Computed values

[PBEsol] YRh2Pb [Fm-3m]: formation energy = -0.53 eV per atom
[r2SCAN] orthorhombic Co8S7 [Amm2]: formation energy = -0.26 eV per atom
[r2SCAN+rVV10] monoclinic Lu2O2(SeO3) [Cc]: volume = 12.7 Å³ per atom
[r2SCAN] rhombohedral KSnBr3 [R3c]: electronic permittivity by r2SCAN = 4.11
[r2SCAN+rVV10] orthorhombic AgAuSe [Fddd]: formation energy = -0.04 eV per atom
[HSE06] CrVO4-type TlPO4: calculated least direct gap = 2.98 eV
[r2SCAN] oP10-FeB4: formation energy = -0.09 eV per atom
[r2SCAN+U] rhombohedral VSiO3 [R3c]: volume = 8.9 Å³ per atom
[PBE] tetragonal RbWF6 [P4_2/mcm]: density = 4.03 g/cm³, energy above competing phases = -73 meV/atom, cohesive energy = 4.76 eV/atom
[HSE06] hexagonal CsPdF3 [P6_3/mmc]: largest atomic moment = 1.41 μB, magnetisation = 0.09 T
[r2SCAN] monoclinic Na5Fe6Ge2As4 [Cm]: formation energy = -0.23 eV per atom
[r2SCAN] marcasite CoS2: largest atomic moment = 1.06 μB, magnetisation = 0.27 T, size of the spin polarisation at Fermi level = 100 %, lead of parallel spins over the best other order = 41.2 meV per magnetic atom [observed: CoS2 (phase not stated): ordered moment 0.92 μB (single crystal, for Co, 1.8 K, polarized neutron scattering); CoS2 (pyrite, Pa-3): saturation moment per atom 0.3033 μB (single crystal, magnetometry)]
[the learned potential PET-MAD, at its own relaxed structure and not DFT's] SrAl2ThO6 [P4/mmm]: volume, as a learned potential alone relaxes it = 10.72 Å³ per atom, formation energy, as a learned potential alone relaxes it = -3.591 eV per atom, energy above rivals, as a learned potential alone relaxes it = -10 meV per atom
[r2SCAN] tetragonal Sr2LuF7 [I4mm]: density = 5.80 g/cm³, energy above competing phases = 101 meV/atom, cohesive energy = 5.63 eV/atom
[HSE06] orthorhombic TlMgIBr2 [Pnma]: calculated least direct gap = 4.11 eV
[HSE06] tetragonal FeCrO4 [I-4]: calculated band gap = 1.59 eV
[the Hubbard-I limit (on PBEsol, with multiplets scaled to measurement)] tetragonal YbHf2Ta3Ge3 [I4/mmm]: f ion's valence in the Hubbard-I limit = 3, energy to bring an electron from the filled bands into the f shell, in the Hubbard-I limit = 0.3 eV
[r2SCAN+U] Li2Ni3RuO8 [C2/m]: density = 5.00 g/cm³, energy above competing phases = 14 meV/atom
[HSE06] monoclinic Hg2NiPdS4 [C2/c]: calculated band gap = 1.90 eV
[PBE] monoclinic Lu3AlO6 [P2_1/c]: density = 9.11 g/cm³, energy above competing phases = 102 meV/atom, cohesive energy = 6.77 eV/atom
[r2SCAN] orthorhombic ScRhBi [Pnma]: density = 9.61 g/cm³, energy above competing phases = 93 meV/atom, cohesive energy = 4.56 eV/atom, states at Fermi level = 0.44 per eV per atom
[r2SCAN+U] Li3Fe5O8 [C2/m]: largest atomic moment = 3.99 μB, magnetisation = 1.16 T, lead of parallel spins over the best other order = -10 meV per magnetic atom
[r2SCAN] Ca2WPN5 [P4/nmm]: net magnetic moment = 0.00 μB per atom
[r2SCAN] monoclinic Sc2TcO5 [C2/m]: net magnetic moment = 0.25 μB per atom
[r2SCAN] tetragonal Ca5Si3 [I4/mcm]: formation energy = -0.56 eV per atom [observed: formation enthalpy -442.4 kJ/mol (powder, 298 K, Knudsen effusion mass spectrometry and microbalance)]
[r2SCAN] triclinic Na2Fe(SO4)2·2H2O [P-1]: density = 2.83 g/cm³, energy above competing phases = 5 meV/atom, cohesive energy = 4.19 eV/atom
[r2SCAN+U] monoclinic Li4Ni3Fe4O11 [Cm]: volume = 9.1 Å³ per atom
[r2SCAN] cubic Mn7WO12 [Im-3]: net magnetic moment = 1.55 μB per atom
[r2SCAN] cubic TiTc2Ga [Fm-3m]: formation energy = -0.30 eV per atom
[PBEsol+DMFT at 600 K with a fixed double counting] Ba3CoN3 [P63/m], double counting: fixed, kelvin: 600: magnetic ions' share of the states at the poorer edge of the gap by DMFT, taken as 0 if there is no gap or a wide band sets it = 0.0 %
[HSE06] monoclinic NaInF4 [P2_1/c]: formation energy = -2.75 eV per atom
[r2SCAN] rhombohedral CsMnFe3F12 [R3m]: net magnetic moment = 0.00 μB per atom